formula  symmetry  case  method  remark  result  expt.
NiAs-type MgTe  P63/mmc  +0.5% uniaxial strain along [1-100]  MACE-MPA-0+D3(BJ) (machine-learned potential)  -  mean atomic volume 25.4 Å³ per atom  unstrained MgTe (P63mc): volume 32.42 Å³/atom (diffraction)
Li2O  Pnma  at 8 GPa  HSE06  -  mean atomic volume 7.0 Å³ per atom  Li2O (Fm-3m) at ambient pressure: volume 8.23 Å³/atom (diffraction)
CsScZnF6  P312  -  PET-MAD-S 1.6+D3(BJ) (machine-learned potential)  -  elastic stiffness c44 13.85 GPa; ν_H 0.341; v_L (polycrystal) 3.873 km/s; polycrystalline transverse sound velocity 1.901 km/s; Debye temperature from elastic constants 241.0 K  -
RhCu2Al4  C2/m, #12  -  PET-OMat-S (machine-learned potential)  -  minimum optical phonon frequency ω_min at the Γ point (imaginary modes negative) 93.46 1/cm  -
wolframite nickel(II) tungstate  -  biaxial ε_∥ = +2%, (010) plane  PBEsol  -  largest single-site spin moment (m_max) 1.515 μB; median optical transition energy E_med 3.659 eV; E_strain 6.816 meV/atom; mean in-plane stress (negative in compression) 5.415 GPa  unstrained NiWO4 (P2/c): ordered moment 2.25 μB (single crystal, for Ni, single-crystal neutron diffraction)
MgCdSTe  Amm2  -  MS-B86bl  -  mean atomic volume 24.5 Å³ per atom  -
ordered Si0.125Ge0.875  P-4m2, #115  under uniaxial strain of +1.5% in the [001] direction  PBEsol  -  mean atomic volume 22.7 Å³ per atom  -
Ca2ZnSb2  C2/m, #12  -  LDA  -  DOS within ~0.2 eV of E_F 0.167 states/eV per atom  -
Na5InF8  R-3m, #166  R-3m before relaxation  sX-LDA  -  lowest photon energy hν with α ≥ 10 μm⁻¹ 8.678 eV; R at 589 nm 1.737 %; real part of the complex refractive index at 589 nm 1.304; extinction coefficient k at 589 nm 0.000; real part of the complex refractive index at 193 nm 1.392; extinction coefficient k at 193 nm 0.000  -
AlB2-type TiB2  P6/mmm  -  PBEsol+DMFT  -  largest long-lived d-shell local moment in the paramagnetic state 0.077 μB; instantaneous d-shell moment (maximum over sites) 1.552 μB; quasiparticle mass enhancement 1.085  -
Fe5CoPt4  Cmmm, #65  in the Fe5CoNi4 lattice  PBEsol  doubtful  DOS within ~0.2 eV of E_F 1.090 states/eV per atom; spin polarization near the Fermi level 21.79 %  -
CsCoS2  Immm, #71  -  PET-OMat-S (machine-learned potential)  doubtful: it relaxed to a cell whose proportions differ from the given one's by over 8%  enthalpy of formation -0.72 eV atom⁻¹  -
Ti4CrPt3  P4/mmm, #123  -  AM05  doubtful: it includes the strain energy of another functional's geometry  enthalpy of formation -0.67 eV atom⁻¹  -
Mg3SnSi2O8  C2/m, #12  biaxial ε_∥ = -2%, (100) plane  mBJ  -  calculated energy gap 3.18 eV  -
Ba2GaO3Br  P4/nmm, #129  -  optB88-vdW  -  calculated min. direct gap 1.905 eV  -
strontium pyrotantalate  Cmc2_1, #36  biaxial ε_∥ = +2%, (001) plane  PBEsol  doubtful  hole eff. mass (directional harmonic avg.) 1.803 m0  -
Mg2TiSiN4  Pmn2_1, #31  -  TM  -  enthalpy of formation -1.23 eV atom⁻¹  -
Hf2Ag  Cmmm, #65  -  HSE06  -  calculated energy gap 0.00 eV  -
Cs2SrSnGeTe4  Cm, #8  -  SevenNet-0 (machine-learned potential)  -  mean atomic volume 42.4 Å³ per atom  -
IrCuAl2  Cmme  -  r²SCAN+SOC  -  mean atomic volume 13.3 Å³ per atom  -
Mo2Cu3Ni3  P-6m2, #187  -  RPA@r²SCAN  -  enthalpy of formation 0.21 eV atom⁻¹  -
inverse spinel magnesium ferrite  Imma, #74  -  PBEsol  -  v_L (polycrystal) 7.421 km/s; polycrystalline transverse sound velocity 3.869 km/s; Debye temperature from elastic constants 595.7 K  -
TiNbCo2Cu  Pmc2_1, #26  -  HISS  -  DOS within ~0.4 eV of E_F 0.409 states/eV per atom  -
TiPdNiAl  P-6m2, #187  biaxial ε_∥ = +2%, (10-10) plane  PBEsol  -  E_strain 9.027 meV/atom; mean in-plane stress (negative in compression) 5.008 GPa  -